Computed values

Within HSE06@PBE, BeCl2 (beryllium chloride) (Fm-3m) is found to have a calculated bandgap of 3.16 eV.

Within DFT (PBE), Sr2ZrNbO6 (P4/mmm) (at 16 GPa) is found to have a calculated bandgap of 0.00 eV.

Within HSE06 hybrid DFT, Ba3Hf2SnO9 (P4/mmm) is found to have a calculated bandgap of 3.77 eV.

LaSc4InN6 (C2/m) was studied in HSE06 hybrid DFT, where its calculated bandgap equals 1.93 eV.

PbIn9 (C2) (on the lattice of PbSn9) was studied in r2SCAN meta-GGA, where its calculated bandgap equals 0.00 eV.

Within r2SCAN meta-GGA, SrCaAl2O6 (P4/mmm) (uniaxial strain ∥ [001]: -0.75%) is found to have a calculated bandgap of 0.00 eV.

Within HSE06@PBE, MgCdZn2O4 (P3m1) (P3m1 configuration, 10% heteroatomic pairs) is found to have a calculated bandgap of 1.76 eV.

B6N5As (R32) was studied in r2SCAN meta-GGA, where its calculated bandgap equals 2.02 eV.

Within HSE06@PBE, ZnTe (zinc telluride) (+0.5% biaxial strain parallel to (110)) is found to have a calculated bandgap of 2.16 eV. As measured, unstrained ZnTe (F-43m) has a band gap of 2.39 eV (2 K).

ordered AlAs0.5Sb0.5 (P3m1) (uniaxial strain ∥ [0001]: +1%) was studied in DFT (PBE), where its calculated bandgap equals 0.25 eV.

ordered In0.5Ga0.5N (Cm) (uniaxial strain ∥ [010]: +1.5%) was studied in DFT (PBE), where its calculated bandgap equals 0.37 eV. Experimentally, In0.5Ga0.5N (alloy, wurtzite, P63mc) has a band gap of 1.75 eV (film, 295 K, optical absorption).

Within revPBE+D3, Ga6PAs5 (P3m1) (cell parameters taken from Al6PAs5) is found to have a calculated bandgap of 0.70 eV.

A nanosheet of ordered HfS1.5Se0.5 (uniaxial strain ε_yy = +0.75%, y in-plane and ⊥ shortest lattice vector) was studied in DFT (PBE), where its calculated bandgap equals 0.95 eV.

Within DFT-LDA, Sr2TiNbO6 (P4/mmm) (+2.4% biaxial strain parallel to (110)) is found to have a calculated bandgap of 0.00 eV.

InGaAl2N4 (P3m1) was studied in DFT (PBEsol), where its calculated bandgap equals 0.89 eV.

Sc4AlN5 (C2/m) (-1% biaxial strain in the (010) plane) was studied in DFT (PBE), where its calculated bandgap equals 0.16 eV.

Within DFT (PBE), ZrTeO4 (Cmmm) is found to have a calculated bandgap of 1.24 eV.

HfTeO4 (Cmmm) was studied in HSE06@PBE, where its calculated bandgap equals 2.25 eV.

Within HSE06@PBE, 2H-silicon carbide (uniaxial strain ∥ [11-20]: -1.5%) is found to have a calculated bandgap of 3.05 eV. Experiment gives unstrained SiC (2H, P63mc) a band gap of 3.2 eV.

Nb2V3Mo3 (Pmm2) was studied in DFT (PBE), where its calculated bandgap equals 0.00 eV.

CdMn2GeO6 (P-3m1) was studied in DFT (PBEsol), where its calculated bandgap equals 0.00 eV.

ordered Mg0.5Zn0.5O (P4mm) (uniaxial strain ∥ [001]: -0.75%) was studied in HSE06@PBE, where its calculated bandgap equals 3.85 eV. Experimentally, Mg0.5Zn0.5O (alloy) has a band gap of 4.5 eV (film, metastable solid solution).

MnZn3 (P4/mmm) was studied in DFT (PBE), where its calculated bandgap equals 0.00 eV.

ZnSnO2 (P4mm) was studied in vdW-DF-cx, where its calculated bandgap equals 1.42 eV.

Within DFT (PBEsol), Ag2CuSn (Pm) (uniaxial strain ∥ [010]: +1.6%) is found to have a calculated bandgap of 0.00 eV.

Ti2TaNbRu4 (P4/mmm) (+2.4% biaxial strain in the (001) plane) was studied in DFT (PBEsol), where its calculated bandgap equals 0.00 eV.

Within DFT (PBE), RhAg2Cu2Al5 (Cm) ([001]–[010] shear strain: +4.5%) is found to have a calculated bandgap of 0.00 eV.

ordered Sn0.0625Si0.4375Ge0.5 (P-4m2) ([001]–[100] shear strain: +4.5%) was studied in B3LYP, where its calculated bandgap equals 1.17 eV.

Within WC, Fe7Co4Ni3 (P4/mmm) (uniaxial strain ∥ [001]: -2.25%) is found to have a calculated bandgap of 0.00 eV.

Within DFT-LDA, ordered Hg3P0.5As0.5 (P-6m2) (cell parameters taken from Hg6PSb) is found to have a calculated bandgap of 0.00 eV.

ZnTiO3 (zinc metatitanate) (C2/m) was studied in HSE06 hybrid DFT, where its calculated bandgap equals 4.73 eV. Experiment gives ZnTiO3 (R-3) a band gap of 3.06 eV.

Within LAK, Hg2AsF (P-6m2) (-1.5% biaxial strain parallel to (0001)) is found to have a calculated bandgap of 0.00 eV.